[PBE] ordered Ge0.2Si0.8C (#160), -1.5% biaxial strain in the (0001) plane: volume = 10.5 Å³/atom
[MACE-MPA-0 (machine-learned potential)] NbPS (#71), +0.5% uniaxial strain along [100]: volume = 16.3 Å³/atom; vs experimental value: unstrained NbPS (Immm): volume 16.08 Å³/atom (diffraction)
[SevenNet-0 (machine-learned potential)] θ-tantalum nitride (#187): volume = 10.9 Å³/atom; vs experimental value: volume 10.78 Å³/atom (diffraction)
[PBEsol] CoNiGeS4 (#8): volume = 16.3 Å³/atom
[PBE] TaV2MoO6 (R3), -1% uniaxial strain along [0001]: volume = 10.6 Å³/atom
[PET-OMat-S (machine-learned potential)] Ag5Pb2O6 (#162), -2.4% uniaxial strain along [0001]: volume = 15.8 Å³/atom; vs experimental value: unstrained Ag5Pb2O6 (P-31m): volume 15.03 Å³/atom (diffraction)
[PBE+D3(BJ)] Sn4ZrSe9Te (#156): volume = 25.7 Å³/atom
[PBE] Si7C3 (R3m), -0.75% biaxial strain in the (0001) plane: volume = 13.3 Å³/atom
[PBEsol+D3] cesium peroxide (#189): volume = 23.6 Å³/atom; vs experimental value: CsO (Immm): volume 26.11 Å³/atom (diffraction)
[PBEsol] BaHf2O5 (#12), +0.75% uniaxial strain along [010]: volume = 14.7 Å³/atom
[MACE-MPA-0 (machine-learned potential)] HfTi2N3 (P-3m1): volume = 10.3 Å³/atom
[r²SCAN] CsFeS2 (Immm): volume = 29.6 Å³/atom; vs experimental value: volume 28.79 Å³/atom (diffraction)
[PBE] Cu2MnGaSe4 (#82), +1.6% biaxial strain in the (001) plane: volume = 22.8 Å³/atom
[SevenNet-0 (machine-learned potential)] NaLiIr2O4 (P2/m), -2.4% biaxial strain in the (010) plane: volume = 10.6 Å³/atom
[r²SCAN] PbSi4CGe4 (#44), +3% biaxial strain in the (001) plane: volume = 21.3 Å³/atom
[rSCAN] Sc2AlN3 (#164): volume = 10.3 Å³/atom
[WC] Hg3SeTe2 (#119): volume = 33.6 Å³/atom
[r²SCAN+rVV10] ordered AlSe0.5S0.5 (#160), at 3 GPa: volume = 21.7 Å³/atom
[PBEsol] β-gallium oxide, +3% biaxial strain in the (001) plane: volume = 11.0 Å³/atom; vs experimental value: unstrained Ga2O3 (C2/m): volume 10.44 Å³/atom (273 K, diffraction)
[PBEsol] In3GaTe2Se2 (C2), -0.8% uniaxial strain along [001]: volume = 27.7 Å³/atom
[PET-OMat-S (machine-learned potential)] CoNi4Si10 (#71): volume = 13.1 Å³/atom
[rev-vdW-DF2] GaAlP2 (P-4m2), +1.5% uniaxial strain along [100]: volume = 21.0 Å³/atom
[EAM (force field)] Fe2CoNi2 (#107): volume = 11.3 Å³/atom
[PET-OMat-S (machine-learned potential)] beryllium (#136): volume = 8.0 Å³/atom; vs experimental value: Be (P63/mmc): volume 8.11 Å³/atom (diffraction)
[SevenNet-l3i5 (machine-learned potential)] Pb2TiZrO6 (#123): volume = 13.7 Å³/atom
[PBEsol] InGaAl2N4 (P1): volume = 11.8 Å³/atom
[PBEsol] Pt8Bi2Te (#123), at 1.5 GPa: volume = 17.9 Å³/atom
[PBE+D3] SrBiS2F (#129): volume = 22.9 Å³/atom; vs experimental value: volume 22.98 Å³/atom (300 K, diffraction)
[PBEsol] ordered CdS0.5Se0.5 (#156): volume = 26.5 Å³/atom
[LDA] Ti3NiSi8 (#221): volume = 15.8 Å³/atom
[r²SCAN] ordered Sn0.5Si0.5C (#156): volume = 13.1 Å³/atom
[PBE] LaScO3 (I4/mcm): volume = 13.4 Å³/atom; vs experimental value: LaScO3 (Pnma): volume 13.31 Å³/atom (diffraction)